Calculated properties

TiIn3N4 in Pm was studied in DFT-HSE06, where its formation energy equals -0.22 eV per atom.
BiLuO3 in R-3, rhombohedral (P = 2 GPa) was studied in DFT-r2SCAN (remark: without LO-TO splitting), where its highest zone-center phonon equals 578 cm⁻¹.
ZrTiNi6 in Cmmm was studied in DFT-PBEsol, where its density of states within about 0.4 eV of the Fermi level equals 0.945 states/eV per atom, its shear modulus (Hill average) equals 81.96 GPa, its Young's modulus (Hill average) equals 216.2 GPa, its highest zone-centre vibration of the computed cell equals 265.7 cm⁻¹, its energy of mixing from TiNi3 and ZrNi3 in the I4/mmm structure equals 14.39 meV/atom and its Poisson's ratio (Hill average) equals 0.319.
Within DFT-PBEsol, HfAu2 in P6/mmm (on the lattice of HfCu2) (remark: without LO-TO splitting) is found to have a highest zone-center phonon of 301 cm⁻¹.
CoFe2 in I4/mmm, tetragonal (P = 12 GPa) was studied in DFT-PBEsol, where its density of states within about 0.2 eV of the Fermi level equals 0.642 states/eV per atom, its mean Fermi velocity equals 4.096 10⁵ m/s, its spin polarisation near the Fermi level equals -27.38 % and its largest spin moment on one atom equals 2.552 μB.
Within DFT-PBEsol, ordered GaP0.6As0.4 in Imm2, orthorhombic is found to have a bulk modulus of 78 GPa.
BaRuNiGe2 in I-4m2 was studied in DFT-PBEsol, where its bulk modulus equals 72 GPa.
Within DFT-r2SCAN, Na2PdSe2 in Cmc2_1, orthorhombic is found to have a density of 4.584 g/cm³, a mean distance to the nearest neighbour of 2.680 Å, a lattice constant a of 3.711 Å, a lattice constant b of 10.71 Å, a lattice constant c of 11.32 Å and a mean distance from Pd to its 4 nearest neighbours of 2.486 Å.
Within r²SCAN+D3(BJ), At3La in Cmcm, orthorhombic is found to have a volume of 42.7 Å³ per atom.
Within DFT-HSE06, ordered PbS0.8Te0.2 in R-3m, rhombohedral (remark: without LO-TO splitting) is found to have a highest zone-center phonon of 231 cm⁻¹.
Within DFT-r2SCAN, NPY10 in P2/m, monoclinic is found to have a volume of 29.3 Å³ per atom.
Within DFT-HSE06, CdP2Rb4 in R-3m, rhombohedral (remark: without LO-TO splitting) is found to have a highest zone-center phonon of 339 cm⁻¹.
Within DFT-PBEsol, CdMg2Te3 in Imm2, orthorhombic is found to have a volume of 33.6 Å³ per atom.
BiLiSr in P-6m2, hexagonal was studied in DFT-HSE06, where its elastic Debye temperature equals 208.0 K.
Within DFT-r2SCAN, Y2ScInN4 in Cmmm (at 2.5 GPa) is found to have a longest distance from Y to its first shell of neighbours of 2.371 Å and a change in volume of -1.350 %.
Within OFR2, AsCdPSn in R3m, rhombohedral is found to have a volume of 26.7 Å³ per atom.
Within WC, scheelite calcium tungstate (uniaxial strain ∥ [001]: -1.5%) is found to have a calculated band gap of 4.16 eV.
Within EAM (force field), Ag5Pt in Cmmm, orthorhombic (remark: without LO-TO splitting) is found to have a highest zone-center phonon of 188 cm⁻¹.
Hg4SSe4Zn in Imm2, orthorhombic was studied in PET-MAD-S 1.6 (machine-learned potential) (remark: without LO-TO splitting), where its highest zone-center phonon equals 250 cm⁻¹.
Within DFT-PBEsol, BeCd3S4 in P-43m, cubic (+1% biaxial strain in (001), no Poisson relaxation) (remark: without LO-TO splitting) is found to have a highest zone-center phonon of 457 cm⁻¹.
CdHgSeTe in P3m1, trigonal was studied in DFT-PBEsol, where its lowest optical phonon at the zone centre (negative if imaginary) equals 19.13 cm⁻¹.
Within DFT (LDA), AlN3Sc2 in Pmmm, orthorhombic is found to have an elastic Debye temperature of 973.6 K.
MgSc2ZrN4 in I-42m was studied in MACE-MPA-0 (machine-learned potential), where its shear modulus (Hill average) equals 45.20 GPa, its Young's modulus (Hill average) equals 121.0 GPa, its elastic constant C11 equals 157.0 GPa, its elastic constant C12 equals 107.0 GPa, its elastic constant C13 equals 107.2 GPa and its elastic constant C33 equals 170.2 GPa.
PSc2Se in C2/m, monoclinic was studied in SCAN, where its calculated band gap equals 0.00 eV.
Within HISS, AgO2RbZn in I4mm, tetragonal (cell parameters taken from RbKZnO2) is found to have a calculated band gap of 2.20 eV.
AlNiZn in Pmmm, orthorhombic was studied in DFT-PBEsol, where its formation energy equals -0.31 eV per atom.
Ge3RuY in I4mm, tetragonal was studied in DFT-r2SCAN (remark: without LO-TO splitting), where its highest zone-center phonon equals 300 cm⁻¹.
CuInSe3Zn in Cm, monoclinic was studied in HISS, where its volume equals 23.9 Å³ per atom.
BiAsSe in C2/m (at 1 GPa) was studied in r²SCAN+D3(BJ), where its lattice constant a equals 5.704 Å, its lattice constant b equals 5.639 Å, its lattice constant c equals 10.00 Å, its density equals 7.493 g/cm³, its mean distance to the nearest neighbour equals 2.680 Å and its shortest distance from As to its first shell of neighbours equals 2.452 Å.
Within DFT-PBEsol, C38-type manganese aluminum germanide (P = 10 GPa) is found to have a magnetic moment of 0.58 μB per atom. Measurements on MnAlGe (Cu2Sb type, P4/nmm) at ambient pressure find a saturation moment per atom of 0.567 μB.
molybdenum mononitride in P6_3/mmc, hexagonal was studied in DFT-HSE06, where its volume equals 9.8 Å³ per atom. When MoN (P63mc) is measured, the volume is 10.01 Å³/atom (diffraction).
BaVZnF6 in P312 was studied in DFT-r2SCAN, where its largest spin moment on one atom equals 2.430 μB.